Calculated properties

crystal & symmetry & case & lab value & functional & remark & result \\
\hline
orthorhombic Mg$_3$CdPo$_4$ & Pmn2$_1$, orthorhombic & - & - & r²SCAN+rVV10 & - & lattice thermal conductivity along the most conductive direction at 300 K (BTE, r2SCAN) 2.38 W/(m K) \\
orthorhombic BaCdO$_2$ (barium cadmium oxide) & Pnma, orthorhombic & temperature: 300 & - & r²SCAN & - & lattice thermal conductivity along the most conductive direction at 300 K (BTE, r2SCAN) 4.01 W/(m K); average lattice thermal conductivity κ$_L$ at 300 K without isotope scattering (Boltzmann transport equation, r2SCAN) 3.64 W/(m K); r2SCAN BTE 4ph share of heat-carrying phonon scattering at T = 300 K 6.9 %; r2SCAN BTE mean free path Λ$_{50}$ at 50% thermal conductivity accumulation at 300 K 20.7 nm; aa component of the lattice thermal conductivity tensor at 300 K (BTE with r2SCAN force constants) 3.42 W/(m K); component of the lattice thermal conductivity tensor along b at 300 K (DFT-r2SCAN, BTE) 4.01 W/(m K) \\
tetragonal LiAgIn$_2$Te$_4$ (lithium silver indium telluride) & I$\bar{4}$2m, tetragonal & temperature: 300 & - & r²SCAN & - & lattice thermal conductivity along the most conductive direction at 300 K (BTE, r2SCAN) 2.80 W/(m K); average lattice thermal conductivity κ$_L$ at 300 K without isotope scattering (Boltzmann transport equation, r2SCAN) 2.56 W/(m K); r2SCAN four-phonon scattering fraction for heat-carrying modes at 300 K 30 %; r2SCAN BTE mean free path Λ$_{50}$ at 50% thermal conductivity accumulation at 300 K 79.5 nm; aa component of the lattice thermal conductivity tensor at 300 K (BTE with r2SCAN force constants) 2.80 W/(m K); component of the lattice thermal conductivity tensor along b at 300 K (DFT-r2SCAN, BTE) 2.80 W/(m K) \\
tetragonal LiZn$_{14}$Pd$_4$AlO$_{20}$ & P$\bar{4}$2m, tetragonal & temperature: 300, grain: 20 & - & r²SCAN & - & lattice thermal conductivity along the most conductive direction at 300 K (BTE, r2SCAN) 20.55 W/(m K); average lattice thermal conductivity κ$_L$ at 300 K without isotope scattering (Boltzmann transport equation, r2SCAN) 18.41 W/(m K); r2SCAN BTE 4ph share of heat-carrying phonon scattering at T = 300 K 9.6 %; r2SCAN BTE mean free path Λ$_{50}$ at 50% thermal conductivity accumulation at 300 K 64.2 nm; aa component of the lattice thermal conductivity tensor at 300 K (BTE with r2SCAN force constants) 20.55 W/(m K); component of the lattice thermal conductivity tensor along b at 300 K (DFT-r2SCAN, BTE) 20.55 W/(m K) \\
Cu3HfTe3I & R3m & temperature: 300 & - & r²SCAN+rVV10 & - & lattice thermal conductivity along the most conductive direction at 300 K (BTE, r2SCAN) 1.38 W/(m K); average lattice thermal conductivity κ$_L$ at 300 K without isotope scattering (Boltzmann transport equation, r2SCAN) 1.03 W/(m K); r2SCAN BTE 4ph share of heat-carrying phonon scattering at T = 300 K 14.6 %; r2SCAN BTE mean free path Λ$_{50}$ at 50% thermal conductivity accumulation at 300 K 22.6 nm; aa component of the lattice thermal conductivity tensor at 300 K (BTE with r2SCAN force constants) 0.86 W/(m K); component of the lattice thermal conductivity tensor along b at 300 K (DFT-r2SCAN, BTE) 0.86 W/(m K) \\
tetragonal CuBeAuGeTe$_4$ & I$\bar{4}$, tetragonal & temperature: 300 & - & r²SCAN+rVV10 & - & lattice thermal conductivity along the most conductive direction at 300 K (BTE, r2SCAN) 2.36 W/(m K); average lattice thermal conductivity κ$_L$ at 300 K without isotope scattering (Boltzmann transport equation, r2SCAN) 2.13 W/(m K); r2SCAN BTE 4ph share of heat-carrying phonon scattering at T = 300 K 18.9 %; r2SCAN BTE mean free path Λ$_{50}$ at 50% thermal conductivity accumulation at 300 K 67.0 nm; aa component of the lattice thermal conductivity tensor at 300 K (BTE with r2SCAN force constants) 2.36 W/(m K); component of the lattice thermal conductivity tensor along b at 300 K (DFT-r2SCAN, BTE) 2.36 W/(m K) \\
triclinic K$_3$Na$_2$LiAsP$_{17}$ & P1, triclinic & temperature: 300 & - & r²SCAN & - & lattice thermal conductivity along the most conductive direction at 300 K (BTE, r2SCAN) 0.34 W/(m K); average lattice thermal conductivity κ$_L$ at 300 K without isotope scattering (Boltzmann transport equation, r2SCAN) 0.32 W/(m K); r2SCAN BTE 4ph share of heat-carrying phonon scattering at T = 300 K 25.4 %; r2SCAN BTE mean free path Λ$_{50}$ at 50% thermal conductivity accumulation at 300 K 9.9 nm; aa component of the lattice thermal conductivity tensor at 300 K (BTE with r2SCAN force constants) 0.32 W/(m K); component of the lattice thermal conductivity tensor along b at 300 K (DFT-r2SCAN, BTE) 0.33 W/(m K) \\
tetragonal MgAl$_2$Te$_4$ (magnesium aluminum telluride) & I4/m, tetragonal & temperature: 300 & - & r²SCAN+rVV10 & - & lattice thermal conductivity along the most conductive direction at 300 K (BTE, r2SCAN) 5.32 W/(m K); average lattice thermal conductivity κ$_L$ at 300 K without isotope scattering (Boltzmann transport equation, r2SCAN) 3.74 W/(m K); r2SCAN BTE 4ph share of heat-carrying phonon scattering at T = 300 K 9.8 %; r2SCAN BTE mean free path Λ$_{50}$ at 50% thermal conductivity accumulation at 300 K 27.1 nm; aa component of the lattice thermal conductivity tensor at 300 K (BTE with r2SCAN force constants) 2.80 W/(m K); component of the lattice thermal conductivity tensor along b at 300 K (DFT-r2SCAN, BTE) 2.80 W/(m K) \\
rhombohedral magnesium fluorotitanate & R$\bar{3}$, rhombohedral & temperature: 300 & - & r²SCAN & - & lattice thermal conductivity along the most conductive direction at 300 K (BTE, r2SCAN) 4.90 W/(m K); average lattice thermal conductivity κ$_L$ at 300 K without isotope scattering (Boltzmann transport equation, r2SCAN) 4.17 W/(m K); r2SCAN BTE 4ph share of heat-carrying phonon scattering at T = 300 K 20.6 %; r2SCAN BTE mean free path Λ$_{50}$ at 50% thermal conductivity accumulation at 300 K 4.7 nm; aa component of the lattice thermal conductivity tensor at 300 K (BTE with r2SCAN force constants) 3.78 W/(m K); component of the lattice thermal conductivity tensor along b at 300 K (DFT-r2SCAN, BTE) 3.78 W/(m K) \\
monoclinic AgZn$_2$AuO$_4$ (silver zinc gold oxide) & C2/m, monoclinic & temperature: 300 & - & r²SCAN & - & lattice thermal conductivity along the most conductive direction at 300 K (BTE, r2SCAN) 26.90 W/(m K); average lattice thermal conductivity κ$_L$ at 300 K without isotope scattering (Boltzmann transport equation, r2SCAN) 16.21 W/(m K); r2SCAN BTE 4ph share of heat-carrying phonon scattering at T = 300 K 14.2 %; r2SCAN BTE mean free path Λ$_{50}$ at 50% thermal conductivity accumulation at 300 K 32.2 nm; aa component of the lattice thermal conductivity tensor at 300 K (BTE with r2SCAN force constants) 10.25 W/(m K); component of the lattice thermal conductivity tensor along b at 300 K (DFT-r2SCAN, BTE) 26.90 W/(m K) \\
hexagonal zirconium(II) chloride & P6$_3$/mmc, hexagonal & temperature: 300 & - & r²SCAN+rVV10 & - & lattice thermal conductivity along the most conductive direction at 300 K (BTE, r2SCAN) 36.16 W/(m K); average lattice thermal conductivity κ$_L$ at 300 K without isotope scattering (Boltzmann transport equation, r2SCAN) 26.97 W/(m K); r2SCAN BTE 4ph share of heat-carrying phonon scattering at T = 300 K 4.0 %; r2SCAN BTE mean free path Λ$_{50}$ at 50% thermal conductivity accumulation at 300 K 63.6 nm; aa component of the lattice thermal conductivity tensor at 300 K (BTE with r2SCAN force constants) 36.16 W/(m K); component of the lattice thermal conductivity tensor along b at 300 K (DFT-r2SCAN, BTE) 36.16 W/(m K) \\
orthorhombic CsMgAlF$_6$ (cesium magnesium aluminum fluoride) & Imma, orthorhombic & temperature: 300 & - & r²SCAN & - & lattice thermal conductivity along the most conductive direction at 300 K (BTE, r2SCAN) 2.85 W/(m K); average lattice thermal conductivity κ$_L$ at 300 K without isotope scattering (Boltzmann transport equation, r2SCAN) 2.29 W/(m K); r2SCAN BTE 4ph share of heat-carrying phonon scattering at T = 300 K 17.0 %; r2SCAN BTE mean free path Λ$_{50}$ at 50% thermal conductivity accumulation at 300 K 2.6 nm; aa component of the lattice thermal conductivity tensor at 300 K (BTE with r2SCAN force constants) 2.85 W/(m K); component of the lattice thermal conductivity tensor along b at 300 K (DFT-r2SCAN, BTE) 2.07 W/(m K) \\
rhombohedral K$_4$Zn$_7$Sn$_6$Sb$_{10}$ (potassium zinc tin antimonide) & R3m, rhombohedral & - & - & r²SCAN & - & lattice thermal conductivity along the most conductive direction at 300 K (BTE, r2SCAN) 0.94 W/(m K) \\
monoclinic Cs$_2$SnGeTe$_4$ & P2$_1$/c, monoclinic & - & - & r²SCAN+rVV10 & - & lattice thermal conductivity along the most conductive direction at 300 K (BTE, r2SCAN) 0.24 W/(m K) \\
monoclinic Cd$_4$Sb$_3$As & P2$_1$, monoclinic & temperature: 300 & - & r²SCAN+rVV10 & - & lattice thermal conductivity along the most conductive direction at 300 K (BTE, r2SCAN) 1.09 W/(m K); average lattice thermal conductivity κ$_L$ at 300 K without isotope scattering (Boltzmann transport equation, r2SCAN) 0.90 W/(m K); r2SCAN BTE 4ph share of heat-carrying phonon scattering at T = 300 K 16.8 %; r2SCAN BTE mean free path Λ$_{50}$ at 50% thermal conductivity accumulation at 300 K 51.8 nm; aa component of the lattice thermal conductivity tensor at 300 K (BTE with r2SCAN force constants) 1.08 W/(m K); component of the lattice thermal conductivity tensor along b at 300 K (DFT-r2SCAN, BTE) 0.78 W/(m K) \\
cubic ZrAuIn intermetallic & F$\bar{4}$3m, cubic & temperature: 300 & - & r²SCAN & - & lattice thermal conductivity along the most conductive direction at 300 K (BTE, r2SCAN) 12.73 W/(m K); average lattice thermal conductivity κ$_L$ at 300 K without isotope scattering (Boltzmann transport equation, r2SCAN) 12.84 W/(m K); r2SCAN BTE 4ph share of heat-carrying phonon scattering at T = 300 K 6.0 %; r2SCAN BTE mean free path Λ$_{50}$ at 50% thermal conductivity accumulation at 300 K 72.3 nm; aa component of the lattice thermal conductivity tensor at 300 K (BTE with r2SCAN force constants) 12.73 W/(m K); component of the lattice thermal conductivity tensor along b at 300 K (DFT-r2SCAN, BTE) 12.73 W/(m K) \\
cubic manganous fluoride & Pa$\bar{3}$, cubic & temperature: 300 & MnF2 (P42/mnm): thermal conductivity = 7.7 W/(m K) (single crystal, along a, 300 K) & r²SCAN & without scattering by spins & lattice thermal conductivity along the most conductive direction at 300 K (BTE, r2SCAN) 3.44 W/(m K); average lattice thermal conductivity κ$_L$ at 300 K without isotope scattering (Boltzmann transport equation, r2SCAN) 3.44 W/(m K); aa component of the lattice thermal conductivity tensor at 300 K (BTE with r2SCAN force constants) 3.44 W/(m K); component of the lattice thermal conductivity tensor along b at 300 K (DFT-r2SCAN, BTE) 3.44 W/(m K); c-axis lattice thermal conductivity at 300 K from the Boltzmann transport equation with r2SCAN 3.44 W/(m K) \\
chalcopyrite magnesium silicon nitride & - & temperature: 300, grain: 20 & MgSiN2 (Pna21): thermal conductivity = 23 W/(m K) (polycrystal, 300 K) & r²SCAN+rVV10 & - & lattice thermal conductivity along the most conductive direction at 300 K (BTE, r2SCAN) 67.19 W/(m K); average lattice thermal conductivity κ$_L$ at 300 K without isotope scattering (Boltzmann transport equation, r2SCAN) 69.11 W/(m K); r2SCAN BTE 4ph share of heat-carrying phonon scattering at T = 300 K 2.0 %; r2SCAN BTE mean free path Λ$_{50}$ at 50% thermal conductivity accumulation at 300 K 125.6 nm; aa component of the lattice thermal conductivity tensor at 300 K (BTE with r2SCAN force constants) 67.19 W/(m K); component of the lattice thermal conductivity tensor along b at 300 K (DFT-r2SCAN, BTE) 67.19 W/(m K) \\
KBaP & Pnma & temperature: 300 & - & r²SCAN+rVV10 & - & lattice thermal conductivity along the most conductive direction at 300 K (BTE, r2SCAN) 1.17 W/(m K); average lattice thermal conductivity κ$_L$ at 300 K without isotope scattering (Boltzmann transport equation, r2SCAN) 1.15 W/(m K); r2SCAN BTE 4ph share of heat-carrying phonon scattering at T = 300 K 13.7 %; r2SCAN BTE mean free path Λ$_{50}$ at 50% thermal conductivity accumulation at 300 K 13.1 nm; aa component of the lattice thermal conductivity tensor at 300 K (BTE with r2SCAN force constants) 1.15 W/(m K); component of the lattice thermal conductivity tensor along b at 300 K (DFT-r2SCAN, BTE) 1.13 W/(m K) \\
monoclinic MgCd$_2$ZnSb$_4$ (magnesium cadmium zinc antimonide) & Pc, monoclinic & temperature: 300 & - & r²SCAN & - & lattice thermal conductivity along the most conductive direction at 300 K (BTE, r2SCAN) 1.37 W/(m K); average lattice thermal conductivity κ$_L$ at 300 K without isotope scattering (Boltzmann transport equation, r2SCAN) 1.21 W/(m K); r2SCAN BTE 4ph share of heat-carrying phonon scattering at T = 300 K 10.3 %; r2SCAN BTE mean free path Λ$_{50}$ at 50% thermal conductivity accumulation at 300 K 88.0 nm; aa component of the lattice thermal conductivity tensor at 300 K (BTE with r2SCAN force constants) 1.11 W/(m K); component of the lattice thermal conductivity tensor along b at 300 K (DFT-r2SCAN, BTE) 1.16 W/(m K) \\
monoclinic In$_7$Ir$_9$S$_{24}$ (indium iridium sulfide) & C2/m, monoclinic & - & - & r²SCAN+rVV10 & - & lattice thermal conductivity along the most conductive direction at 300 K (BTE, r2SCAN) 10.37 W/(m K) \\
tetragonal Be$_2$GeO$_4$ & I$\bar{4}$2d, tetragonal & temperature: 300 & - & r²SCAN & - & lattice thermal conductivity along the most conductive direction at 300 K (BTE, r2SCAN) 49.61 W/(m K); average lattice thermal conductivity κ$_L$ at 300 K without isotope scattering (Boltzmann transport equation, r2SCAN) 53.40 W/(m K); r2SCAN BTE 4ph share of heat-carrying phonon scattering at T = 300 K 2.0 %; r2SCAN BTE mean free path Λ$_{50}$ at 50% thermal conductivity accumulation at 300 K 122.2 nm; aa component of the lattice thermal conductivity tensor at 300 K (BTE with r2SCAN force constants) 49.61 W/(m K); component of the lattice thermal conductivity tensor along b at 300 K (DFT-r2SCAN, BTE) 49.61 W/(m K) \\
hexagonal barium polonide & P6$_3$/mmc, hexagonal & temperature: 300 & - & r²SCAN+rVV10 & - & lattice thermal conductivity along the most conductive direction at 300 K (BTE, r2SCAN) 2.96 W/(m K); average lattice thermal conductivity κ$_L$ at 300 K without isotope scattering (Boltzmann transport equation, r2SCAN) 2.52 W/(m K); r2SCAN BTE 4ph share of heat-carrying phonon scattering at T = 300 K 12.3 %; r2SCAN BTE mean free path Λ$_{50}$ at 50% thermal conductivity accumulation at 300 K 21.6 nm; aa component of the lattice thermal conductivity tensor at 300 K (BTE with r2SCAN force constants) 2.30 W/(m K); component of the lattice thermal conductivity tensor along b at 300 K (DFT-r2SCAN, BTE) 2.30 W/(m K) \\
rhombohedral ZnGaAsS & R3m, rhombohedral & temperature: 300 & - & r²SCAN+rVV10 & - & lattice thermal conductivity along the most conductive direction at 300 K (BTE, r2SCAN) 22.68 W/(m K); average lattice thermal conductivity κ$_L$ at 300 K without isotope scattering (Boltzmann transport equation, r2SCAN) 21.95 W/(m K); r2SCAN BTE 4ph share of heat-carrying phonon scattering at T = 300 K 12.1 %; r2SCAN BTE mean free path Λ$_{50}$ at 50% thermal conductivity accumulation at 300 K 274.0 nm; aa component of the lattice thermal conductivity tensor at 300 K (BTE with r2SCAN force constants) 22.68 W/(m K); component of the lattice thermal conductivity tensor along b at 300 K (DFT-r2SCAN, BTE) 22.68 W/(m K) \\
tetragonal lanthanum orthoarsenate & I4$_1$/amd, tetragonal & temperature: 300 & - & r²SCAN & - & lattice thermal conductivity along the most conductive direction at 300 K (BTE, r2SCAN) 11.74 W/(m K); average lattice thermal conductivity κ$_L$ at 300 K without isotope scattering (Boltzmann transport equation, r2SCAN) 9.19 W/(m K); r2SCAN BTE 4ph share of heat-carrying phonon scattering at T = 300 K 6.0 %; r2SCAN BTE mean free path Λ$_{50}$ at 50% thermal conductivity accumulation at 300 K 31.7 nm; aa component of the lattice thermal conductivity tensor at 300 K (BTE with r2SCAN force constants) 7.90 W/(m K); component of the lattice thermal conductivity tensor along b at 300 K (DFT-r2SCAN, BTE) 7.90 W/(m K) \\
Zn4As2Br3 & Pa-3 & temperature: 300 & - & r²SCAN & - & lattice thermal conductivity along the most conductive direction at 300 K (BTE, r2SCAN) 0.95 W/(m K); average lattice thermal conductivity κ$_L$ at 300 K without isotope scattering (Boltzmann transport equation, r2SCAN) 0.96 W/(m K); r2SCAN BTE 4ph share of heat-carrying phonon scattering at T = 300 K 8.9 %; r2SCAN BTE mean free path Λ$_{50}$ at 50% thermal conductivity accumulation at 300 K 40.6 nm; aa component of the lattice thermal conductivity tensor at 300 K (BTE with r2SCAN force constants) 0.95 W/(m K); component of the lattice thermal conductivity tensor along b at 300 K (DFT-r2SCAN, BTE) 0.95 W/(m K) \\
tetragonal Be$_2$Al$_2$CSeS$_2$ & P$\bar{4}$m2, tetragonal & temperature: 300 & - & r²SCAN & - & lattice thermal conductivity along the most conductive direction at 300 K (BTE, r2SCAN) 74.35 W/(m K); average lattice thermal conductivity κ$_L$ at 300 K without isotope scattering (Boltzmann transport equation, r2SCAN) 70.88 W/(m K); r2SCAN BTE 4ph share of heat-carrying phonon scattering at T = 300 K 4.0 %; r2SCAN BTE mean free path Λ$_{50}$ at 50% thermal conductivity accumulation at 300 K 122.2 nm; aa component of the lattice thermal conductivity tensor at 300 K (BTE with r2SCAN force constants) 74.35 W/(m K); component of the lattice thermal conductivity tensor along b at 300 K (DFT-r2SCAN, BTE) 74.35 W/(m K) \\
monoclinic digallium pentatelluride & C2/m, monoclinic & temperature: 300 & - & r²SCAN+rVV10 & - & lattice thermal conductivity along the most conductive direction at 300 K (BTE, r2SCAN) 6.12 W/(m K); average lattice thermal conductivity κ$_L$ at 300 K without isotope scattering (Boltzmann transport equation, r2SCAN) 2.88 W/(m K); r2SCAN BTE 4ph share of heat-carrying phonon scattering at T = 300 K 10.0 %; r2SCAN BTE mean free path Λ$_{50}$ at 50% thermal conductivity accumulation at 300 K 26.6 nm; aa component of the lattice thermal conductivity tensor at 300 K (BTE with r2SCAN force constants) 1.58 W/(m K); component of the lattice thermal conductivity tensor along b at 300 K (DFT-r2SCAN, BTE) 6.12 W/(m K) \\
tetragonal CdZnSe$_2$ (cadmium zinc selenide) & P$\bar{4}$m2, tetragonal & temperature: 300 & - & r²SCAN & - & lattice thermal conductivity along the most conductive direction at 300 K (BTE, r2SCAN) 7.23 W/(m K); average lattice thermal conductivity κ$_L$ at 300 K without isotope scattering (Boltzmann transport equation, r2SCAN) 7.18 W/(m K); r2SCAN BTE 4ph share of heat-carrying phonon scattering at T = 300 K 17.8 %; r2SCAN BTE mean free path Λ$_{50}$ at 50% thermal conductivity accumulation at 300 K 116.1 nm; aa component of the lattice thermal conductivity tensor at 300 K (BTE with r2SCAN force constants) 7.23 W/(m K); component of the lattice thermal conductivity tensor along b at 300 K (DFT-r2SCAN, BTE) 7.23 W/(m K) \\
monoclinic Y$_3$AgCuAuTe$_6$ & Cm, monoclinic & - & - & r²SCAN & - & lattice thermal conductivity along the most conductive direction at 300 K (BTE, r2SCAN) 1.02 W/(m K) \\
tetragonal beryllium monoxide & P4$_2$/mnm, tetragonal & - & - & r²SCAN & - & lattice thermal conductivity along the most conductive direction at 300 K (BTE, r2SCAN) 300.39 W/(m K) \\
rhombohedral Li$_3$Lu$_6$Ag$_3$Mg$_{20}$S$_{32}$ & R32, rhombohedral & temperature: 300 & - & r²SCAN & - & lattice thermal conductivity along the most conductive direction at 300 K (BTE, r2SCAN) 1.52 W/(m K); average lattice thermal conductivity κ$_L$ at 300 K without isotope scattering (Boltzmann transport equation, r2SCAN) 1.37 W/(m K); r2SCAN BTE 4ph share of heat-carrying phonon scattering at T = 300 K 17.0 %; r2SCAN BTE mean free path Λ$_{50}$ at 50% thermal conductivity accumulation at 300 K 34.6 nm; aa component of the lattice thermal conductivity tensor at 300 K (BTE with r2SCAN force constants) 1.29 W/(m K); component of the lattice thermal conductivity tensor along b at 300 K (DFT-r2SCAN, BTE) 1.29 W/(m K) \\